DFT results

Within DFT-PBE, the point defect Sb_{Pb} in PbSi2N4 (space group #122) (sublattice concentration 1/4) is found to have a length of lattice vector a of 6.919 Å, a unit-cell parameter c of 7.027 Å, a ⟨d⟩ from the doped site to its 4 NNs of 2.011 Å and a change in average atomic volume of -0.265 %. The point defect Ge_{N} in Ca2NCl (space group #166) (sublattice concentration 1/7) was studied in DFT-PBEsol, where its length of lattice vector a equals 3.695 Å, its unit-cell parameter c equals 19.82 Å, its ⟨d⟩ from the doped site to its 6 NNs equals 2.741 Å and its change in average atomic volume equals 5.851 %. Within rev-vdW-DF2, SnGeSe2 (space group #26) is found to have a length of lattice vector a of 4.033 Å, a lattice parameter b of 4.441 Å, a unit-cell parameter c of 11.35 Å, a ρ_calc of 5.708 g cm⁻³, a mean NN distance of 2.636 Å and an average interlayer distance d of 5.673 Å. In4GaP4As (space group Cm) was studied in DFT-PBE, where its length of lattice vector a equals 7.246 Å, its lattice parameter b equals 4.185 Å and its unit-cell parameter c equals 17.27 Å. The point defect F_{O} in HfTiNO (space group #160) (F doping level: 14.3%) was studied in DFT-PBEsol, where its length of lattice vector a equals 3.111 Å, its unit-cell parameter c equals 15.26 Å, its ⟨d⟩ from the doped site to its 6 NNs equals 2.389 Å and its change in average atomic volume equals 1.061 %. Within DFT-PBEsol, MgHf2Zr (space group #25) is found to have a length of lattice vector a of 3.094 Å, a lattice parameter b of 15.20 Å and a unit-cell parameter c of 5.474 Å. The point defect Zn_{In} (4-fold site) in TlIn3SbBi3 (space group #38) (Zn doping level: 8.33%) was studied in DFT-PBE, where its length of lattice vector a equals 4.959 Å, its lattice parameter b equals 9.961 Å, its unit-cell parameter c equals 9.903 Å, its ⟨d⟩ from the doped site to its 4 NNs equals 2.956 Å and its change in average atomic volume equals -1.157 %. In5AlN6 (space group P3m1) was studied in DFT-PBEsol, where its length of lattice vector a equals 3.464 Å and its unit-cell parameter c equals 16.91 Å. Within PBE+D3(BJ), Bi2Se3 (space group #62) is found to have a length of lattice vector a of 11.66 Å, a lattice parameter b of 4.119 Å and a unit-cell parameter c of 11.43 Å. In the lab, Bi2Se3 (Pnma) shows a = 11.83, b = 4.09, c = 11.62 Å (diffraction, on the paper's own axes). Within DFT-PBEsol, TiTaAlC (space group #164) is found to have a length of lattice vector a of 3.053 Å and a unit-cell parameter c of 13.76 Å. Within DFT-PBEsol, Zr2Si2SeS (space group #99) is found to have a length of lattice vector a of 3.538 Å, a unit-cell parameter c of 8.309 Å, a ρ_calc of 5.581 g cm⁻³, a mean NN distance of 2.624 Å and a mean Zr–neighbor distance (9 nearest neighbors) of 2.770 Å. The point defect N_{O} (site 4 of 5) in AlPb2NbO6 (space group #25) (N doping level: 16.7%) was studied in DFT-PBE, where its length of lattice vector a equals 4.024 Å, its lattice parameter b equals 7.873 Å, its unit-cell parameter c equals 4.015 Å, its ⟨d⟩ from the doped site to its 2 NNs equals 2.012 Å and its change in average atomic volume equals 0.665 %.